DFT results

- SiGe [P3m1]: DFT-PBEsol volume 21 Å³/atom
- Mn3AlC (manganese aluminum carbide) [Pm-3m], collinear AFM, moments changing sign from one (111) plane to the next: DFT-PBE volume 11 Å³/atom
- ScCu3S3 (scandium copper sulfide) [R-3]: DFT-PBEsol volume 16 Å³/atom
- Ir2Ni2SiGe3 [Pm], +3% (001) biaxial strain: DFT-PBEsol volume 14 Å³/atom
- LiCaAlF6 (lithium calcium aluminum fluoride) [P-31c]: PET-OMAD-S (machine-learned potential) volume 12 Å³/atom; vs measured: volume 11.63 Å³/atom (diffraction)
- cubic KSnI3, at 4 GPa: PET-MAD-S 1.6 (machine-learned potential) volume 40 Å³/atom
- Cu [Fm-3m]: DFT-PBE (remark: doubtful) volume 12 Å³/atom; vs measured: volume 11.79 Å³/atom (293 K, diffraction)
- SnGeO4 [Cmmm]: DFT-r2SCAN volume 11 Å³/atom
- Co3Ni2Si10 (cobalt nickel silicide) [Immm], -1% (001) biaxial strain: DFT-PBEsol volume 12 Å³/atom
- Nb2O5 [Pbam]: PET-OMat-S (machine-learned potential) volume 18 Å³/atom; vs measured: Nb2O5 (C2/c): volume 11.91 Å³/atom (diffraction)
- 2H-CuAlO2, -1.2% (0001) biaxial strain: DFT-PBEsol volume 10 Å³/atom; vs measured: unstrained CuAlO2 (P63/mmc): volume 9.99 Å³/atom (diffraction)
- CSi3 [R3]: PET-OMat-S (machine-learned potential) volume 15 Å³/atom
- InGa2PAs2 [P3m1]: DFT-r2SCAN volume 24 Å³/atom
- Ti2NbVS8 [Pmmm]: DFT-PBE volume 20 Å³/atom
- Hf2ZrNiSi4 [Pm], +1% uniaxial strain along [010]: MACE-MPA-0 (machine-learned potential) volume 16 Å³/atom
- beta-Si3N4, at 10 GPa: SevenNet-l3i5 (machine-learned potential) volume 10 Å³/atom; vs measured: Si3N4 (P63/m) at ambient pressure: volume 10.40 Å³/atom (295 K, diffraction)
- intermetallic LiPtAgGa [F-43m]: MACE-MPA-0 (machine-learned potential) volume 16 Å³/atom
- Pt5Pd3Si8 [Pm], -2% uniaxial strain along [001]: PET-OMAD-S (machine-learned potential) volume 15 Å³/atom
- Lu2GaScO6 [P-6m2], +3% uniaxial strain along [1-100]: DFT (LDA) volume 12 Å³/atom
- In5P3AsSb [R3m]: GFN1-xTB (tight binding) volume 28 Å³/atom
- orthorhombic tridymite (SiO2) [C2221], +2% (001) biaxial strain: non-SCC DFTB (tight binding) volume 14 Å³/atom; vs measured: unstrained SiO2 (C2221): volume 15.08 Å³/atom (diffraction)
- ReMoSTe3 [P3m1]: rVV10 volume 24 Å³/atom
- AuGaTe2 (gold gallium telluride) [P4/nmm], -1.5% (001) biaxial strain: MACE-MPA-0 (machine-learned potential) volume 25 Å³/atom
- MnFeGe4 (manganese iron germanide) [I422], +2% (100) biaxial strain: SevenNet-l3i5 (machine-learned potential) volume 15 Å³/atom
- B1 PbSe: revTPSS volume 29 Å³/atom; vs measured: volume 28.71 Å³/atom (diffraction)
- In3Sb (indium antimonide) [Pm-3m]: PET-OMat-S (machine-learned potential) volume 29 Å³/atom
- Cd4SSeTe2 [Pm]: Stillinger-Weber (force field) volume 30 Å³/atom
- GeBiSbTe4 [R-3m], at 8 GPa: r2SCAN+rVV10 volume 27 Å³/atom
- intermetallic HgIn [R-3m], -2.25% (0001) biaxial strain: PET-OMAD-S (machine-learned potential) volume 24 Å³/atom; vs measured: unstrained HgIn (R-3m): volume 24.25 Å³/atom (diffraction)
- orthorhombic CsPbBr3 [Pnma]: LAK volume 39 Å³/atom; vs measured: volume 39.66 Å³/atom (293 K, diffraction)
- Ge5Si7 [Pmm2]: PET-OMAD-S (machine-learned potential) volume 21 Å³/atom
- Hg4SeTe3 [P3m1]: DFT-r2SCAN volume 34 Å³/atom